| formula | space group | method | volume [Å³ per atom] | lab value |
|---|---|---|---|---|
| hexagonal ZrP | P63/mmc | rev-vdW-DF2 | 18.5 | ZrP (Fm-3m): volume = 18.30 Å³/atom (diffraction) |
| TiSi2-type RuAl2 | - | rev-vdW-DF2 | 13.9 | - |